CaCd2 [I4/mmm] / AM05 / density of states within about 0.2 eV of the Fermi energy 0.416 states/eV per atom / ⟨v_F⟩ 7.970 10⁵ m/s
Zn2SnGeO6 [R3] / GGA-PBE / K_0 179 GPa
B20 BeAu / TPSS / density of states within about 0.2 eV of the Fermi energy 0.235 states/eV per atom
TaNbVSi6 [P2] / DFT-LDA (remark: doubtful: it includes the strain energy of another functional's geometry) / formation energy per atom -0.58 eV/atom
Ni2PAsSe6 [Cm] / TPSS / calculated electronic band gap 0.00 eV
ordered PbZr₀.₅Ti₀.₅O₃ [Pmm2], ε_biax = +2.4% in the (010) plane, all other strains zero / GGA-PBE / strain energy per atom 8.267 meV per atom / ⟨σ_∥⟩ (tension positive) 3.762 GPa
ordered AlTe₀.₂₅Se₀.₅S₀.₂₅ [P3m1] / PBE+D3(BJ) / unit-cell parameter a 3.770 angstrom / lattice constant c 16.35 angstrom / crystallographic density D_x 3.512 g/cm3 / mean NN distance 2.471 angstrom / distance from tellurium to the closest atom in its first coordination shell 2.605 angstrom / maximum first-shell bond length around tellurium 2.605 angstrom
PdLi [P6̄m2] / GGA-PBEsol / V/N 13.5 Å³/atom [experimental value: volume = 13.76 Å³/atom (diffraction)]
ordered Hg₀.₅Zn₀.₅S [R3m], (0001) in-plane biaxial strain of +2% / Stillinger-Weber (force field) (remark: without LO-TO splitting) / highest optical phonon frequency at Γ 442 cm^-1
body-centered tetragonal indium / WC+SOC / density of states within about 0.4 eV of the Fermi energy 0.467 states/eV per atom
K2SrNiN6O12 [Fm-3] / B3LYP / calculated electronic band gap 3.77 eV
AlIn₄N₂As₃ [C2] / HSE06+D3(BJ) / calculated E_g^dir 0.298 eV
GaPbLi₂ [P4/mmm] / PET-OMAD-S (machine-learned potential) / formation energy per atom -0.24 eV/atom
ZrAgS₂ [R3m] / GGA-PBE / density of states within about 0.2 eV of the Fermi energy 0.418 states/eV per atom / ⟨v_F⟩ 4.555 10⁵ m/s
Fe₃TaLi₄O₈ [P2] / PBE+U / net magnetic moment μ 0.31 μ_B/atom
Al₃CuNiIr [Cmcm] / SevenNet-0 (machine-learned potential) / V/N 13.5 Å³/atom
Co₅Fe₂ [I4/mmm], (001) in-plane biaxial strain of -1.5% / DFT-LDA (remark: doubtful) / density of states within about 0.2 eV of the Fermi energy 1.516 states/eV per atom / spin polarization near the Fermi level -10.13 % / max. atomic spin moment m_s 1.247 μB / strain energy per atom 6.252 meV per atom / ⟨σ_∥⟩ (tension positive) -7.243 GPa
Cu5AuSn2 [Amm2] / GGA-PBE (remark: doubtful: it includes the strain energy of another functional's geometry) / formation energy per atom 0.01 eV/atom
BiNbBaNaO₆ [F4̄3m], at 12 GPa / r²SCAN / unit-cell parameter a 8.174 angstrom / crystallographic density D_x 6.790 g/cm3 / mean NN distance 2.154 angstrom / distance from barium to the closest atom in its first coordination shell 2.891 angstrom / maximum first-shell bond length around barium 2.891 angstrom / relative change in volume ΔV/V_0 -6.885 %
Cr₂Mo₂CN₃ [P3m1] / GGA-PBE (remark: doubtful) / formation energy per atom -0.36 eV/atom
Ti₃GeO₈ [Pm], uniaxial strain ε = +2% along [010] / GGA-PBEsol (remark: doubtful) / CBM effective mass 1.35 mₑ
Pd₄S₅F₃ [Imm2], at 9 GPa / GGA-PBE / V/N 15.7 Å³/atom
ordered CdSe₀.₅Te₀.₅ [R3m] / Stillinger-Weber (force field) / V/N 30.7 Å³/atom
ordered Zr₀.₇₅Hf₀.₂₅S₂ [P4̄m2] / GGA-PBE (remark: doubtful: it includes the strain energy of another functional's geometry) / formation energy per atom -1.32 eV/atom
CdZn4S5 [R3m], +2.25% uniaxial strain along [0001], other dimensions held / GGA-PBEsol / calculated E_g^dir 1.394 eV [experimental value: CdZn4S5 (alloy, F-43m): band gap = 3.25 eV (film, 190 nm, optical absorption)]
SnSi₅ [P3m1], (0001) in-plane biaxial strain of +1.2% / PET-OMAD-S (machine-learned potential) / lowest zone-centre optic mode frequency (negative when imaginary) 58.65 cm^-1
Al₃Ga₃As₅Sb [P3m1], ε_biax = +2% in the (0001) plane, all other strains zero / HSE / calculated electronic band gap 0.52 eV
PtPdS₂ [P3̄m1] / GGA-PBE / density of states within about 0.2 eV of the Fermi energy 0.425 states/eV per atom / ⟨v_F⟩ 3.543 10⁵ m/s
Sb₆STe₈, two-dimensional (2D) nanosheet, under an in-plane biaxial strain of +1.6% / AM05 / conduction band minimum below the vacuum level 4.57 eV
Cd₃S₂Se [P2/m], (001) in-plane biaxial strain of -0.8% / PET-MAD-S 1.6 (machine-learned potential) / strain energy per atom 1.076 meV per atom / ⟨σ_∥⟩ (tension positive) -1.028 GPa
Nb [Im-3m] / PBE+D3(BJ)-ATM+SOC / V/N 17.5 Å³/atom [experimental value: volume = 18.56 Å³/atom (diffraction)]
ordered Ta₀.₂Nb₀.₈N [R3̄m] / GGA-PBE / V/N 10.8 Å³/atom